First-principles data

1. RbGeBr3 (space group P212121, #19): r²SCAN+rVV10 cell volume per atom 32.5 A^3/atom; vs experimental value: RbGeBr3 (Pna21): volume = 34.80 Å³/atom (diffraction)
2. KTiS2 (space group P63/mmc, #194): DFT (r2SCAN) modulus of rigidity (G) 38 GPa, elastic modulus 93 GPa